Computed values

crystal, space group, case, measured, method, remark, result
K-Au-Bi compound K₅AuBi₂, R3̄m, -, -, GGA-PBEsol, doubtful, mh* (harmonic average over directions) 0.672 m_0
VMoSSe₃, P3m1, -, -, PBEsol+DMFT, -, long-time d-shell moment in the paramagnet (maximum over sites) 0.558 Bohr magnetons; maximum instantaneous local moment of a d shell 1.865 Bohr magnetons; m*/m_band 1.545
ordered LiTa₀.₅Nb₀.₅O₃, Amm2, -, -, AM05, -, mh* (harmonic average over directions) 3.230 m_0
orthorhombic divanadium pentoxide, Pmmn, "+3% biaxial strain in (100), no Poisson relaxation", -, MACE-MPA-0+D3(BJ) (machine-learned potential), -, strain energy per atom 9.584 meV atom⁻¹; average of the two in-plane principal stresses (tension taken as positive) 3.570 GPa
RuIrNiAl3, P3m1, on the lattice of RuCoNiAl3, -, HSE, -, density of states within about 0.2 eV of the Fermi energy 0.275 states/eV per atom
lead zirconium titanium oxide (Pb₃ZrTi₂O₉), P4mm, -, -, r2SCAN+rVV10, doubtful: it relaxed to a cell whose proportions differ from the given one's by over 8%, mh* (harmonic average over directions) 0.525 m_0
magnesium copper aluminum selenide (Mg₂CuAlSe₄), I4̄2m, (100) plane strained biaxially by +1.5%, -, SOGGA, -, V/N 23.6 A^3/atom
MgIn2SnN4, I-42m, -, -, r2SCAN+D3(BJ)-ATM, doubtful, average electronic part of the relative permittivity 6.944; long-wavelength index of refraction (isotropic average) 2.635
dititanium nitride, P3̄1m, -, -, HSE, -, calculated energy gap 0.00 eV
ordered Sc₀.₂₅In₀.₅Al₀.₂₅N, C2/m, -, -, GGA-PBEsol, -, formation energy -0.66 eV/atom
Fe-Ir-Rh compound FeIr₂Rh, I4̄m2, at 6 GPa, -, HISS, -, V/N 13.3 A^3/atom
Pt2CuZn, Pmmm, -, -, r²SCAN, -, V/N 13.8 A^3/atom
TiWInC, P-6m2, -, -, HSE, -, density of states within about 0.2 eV of the Fermi energy 0.366 states/eV per atom
Zn-Ag-In-Al compound ZnAgIn₂Al₆, Amm2, -, -, BEEF-vdW, -, formation energy 0.10 eV/atom
Sn₃PO₄F₃, R3, -, "band gap = 4.31 eV (powder, 295 K, diffuse reflectance)", HSE, -, calculated smallest valence-to-conduction band gap at the same k-point 4.833 eV
NbNi, Pmma, -, NbNi (phase not stated): formation enthalpy = -45.2 kJ/mol, HSE, -, formation energy -0.07 eV/atom
fcc calcium metal, Fm3̄m, +1.5% axial strain in the [111] direction, -, WC, -, ρλ figure of merit for basal-plane transport 11.52 10⁻¹⁶ Ω m²; ρ0λ along c 12.57 10⁻¹⁶ Ω m²
LiO, P42/mnm, +0.8% uniaxial strain along [100], unstrained LiO (P63/mmc): volume = 8.47 Å³/atom (diffraction), PET-OMat-S (machine-learned potential), -, V/N 9.9 A^3/atom
Cr3PdN, Pm-3m, -, -, MACE-MPA-0 (machine-learned potential), -, V/N 11.3 A^3/atom
Ba-Rh-Ga compound BaRhGa, P4/nmm, -, -, r²SCAN, -, formation energy -0.65 eV/atom
barium aluminum oxide, Ama2, "+2% biaxial strain in (001), no Poisson relaxation", -, r²SCAN, -, average nearest-neighbor distance 1.916 Å; shortest bond length from O to its first coordination sphere 1.762 Å; maximum distance from O to its first-shell neighbors 1.765 Å
cubic magnesium dioxide, -, (001) plane strained biaxially by -3%, -, PET-OMat-S (machine-learned potential), -, strain energy per atom 13.35 meV atom⁻¹; average of the two in-plane principal stresses (tension taken as positive) -7.853 GPa
francium platinum hydride (FrPtH₂), Cmcm, -, -, OFR2, -, formation energy -0.30 eV/atom
Ge₃O₄, P2₁/c, +1.5% axial strain in the [001] direction, -, rVV10, without LO-TO splitting, highest optical phonon frequency at Γ 706 1/cm